Calculated properties

rhombohedral BN | DFT-LDA | calculated smallest valence-to-conduction band gap at the same k-point: 4.623 eV; vs expt.: BN (hexagonal (layered), P63/mmc): smallest direct gap 6.42 eV (film, 300 K, photocurrent excitation spectroscopy)
MgO in Fm-3m, (001) surface, 12.5 Å film | SevenNet-0+D3(BJ) (machine-learned potential) | surface energy σ: 1.31 J m-2; vs expt.: surface energy 1.2 J/m² (rock-salt, (001) face)
WTaSi4 in F222 | DFT (PBEsol) | electronic density of states near the Fermi level (within about 0.4 eV): 0.382 states/eV per atom | highest Gamma-point phonon wavenumber of the calculated cell: 440.4 cm^-1
CuCoSi2(010) in Pmc2_1, 5.6 Å slab | MACE-MPA-0 (machine-learned potential) | surface energy σ: 1.39 J m-2
Al3Ga3P2As4 in P3m1 | DFT-LDA (remark: doubtful: it includes the strain energy of another functional's geometry) | formation energy: -0.43 eV/atom
MgCu2ZrC2 in P4/mmm | RPBE | electronic density of states near the Fermi level (within about 0.4 eV): 0.484 states/eV per atom
Pb3C2Ge(11-20) in P3m1, 5.9 Å slab | DFT (r2SCAN) | surface energy σ: -0.03 J m-2
Sn2RbKO3 in R-3m, point defect Sb_Sn, 1-in-8 replacement | PBEsol+D3 (remark: doubtful: it includes the strain energy of another functional's geometry) | ΔE_sub: 1.42 eV
Ba2ZrTiO6 in Fm-3m | DFT (r2SCAN) | calculated widest band gap in the vicinity of the Fermi level: 2.859 eV | calculated HOMO-LUMO energy gap ΔE_HL: 2.859 eV; vs expt.: Ba2ZrTiO6 (alloy, Pm-3m): band gap 3.3 eV (diffuse reflectance)
ordered Hf0.5Ti0.5N(010) in C2/m, 6.1 Å slab | DFT (PBE) | electronic density of states near the Fermi level (within about 0.2 eV): 0.450 states/eV per atom
AlB3P4 in P-43m | DFT (r2SCAN) | highest Gamma-point phonon wavenumber of the calculated cell: 707.2 cm^-1 | enthalpy of mixing ΔH_mix from the F-43m end members BP and AlP: 270.3 meV per atom
ZrTiSnSe6 in Cm, sheet, 2 layers | PBE+D3(BJ) | cleavage energy: 0.44 J m-2
ZrHf2SSe5 in Cm, sheet, thickness 1 layer | HSE06@PBE | calculated bandgap energy: 1.50 eV
GaAuSc2Te5 in P3m1, neutral point defect Sc_Au, cell size N_atoms = 36 | rev-vdW-DF2 | average displacement of first-nearest-neighbor atoms away from the defect site: -0.002 Å | displacement d_max of the most displaced host atom: 0.104 Å
SrH2(111) in Fm-3m, 10.2 Å slab | PBE+D4 | electron affinity: 2.51 eV
ordered Ge0.5Sn0.5O2(010) in Cmmm, 6.6 Å slab | DFT (PBE) | valence band maximum below the vacuum level: 7.66 eV
beta-Ga2Se3, neutral point defect H_i, 30-atom cell, Se-rich growth conditions | DFT (PBE) | formation energy E_f: 1.15 eV
LuLaO3(010) in P2_1/m, 5.6 Å slab | DFT (r2SCAN) | electron affinity: 1.12 eV
Ni2Pd3PtSi3 in Amm2 | SevenNet-l3i5 (machine-learned potential) | frequency of the lowest Γ-point optical mode (negative values denote imaginary frequencies): 73.47 cm^-1
Ti2WSi6, (100) film, about 8 Å thick ({001} on the underlying tetragonal axes), with Ge for the outermost Si | DFT (r2SCAN) | electronic density of states near the Fermi level (within about 0.2 eV): 0.493 states/eV per atom
D03 LaMg3 | PBE+D3 (remark: doubtful: it includes the strain energy of another functional's geometry) | formation energy: -0.14 eV/atom; vs expt.: formation enthalpy -51.7 kJ/mol (DO3)
InCa2 in Pnma | WC | electronic density of states near the Fermi level (within about 0.4 eV): 0.765 states/eV per atom
Co2Pd(10-10) in P6_3/mmc, 3.6 Å slab | PET-OMat-S (machine-learned potential) | surface energy σ: 1.91 J m-2
ordered Ga0.2Al0.8As in Cm, point defect Pb_Al (site 4 of 4), 1-in-20 replacement | RPBE (remark: doubtful: the moment doesn't fit the electron count, so bands are partly filled on this k-mesh) | net spin magnetisation per cell: 0.739 μ_B | largest single-site spin moment (m_max): 0.079 μ_B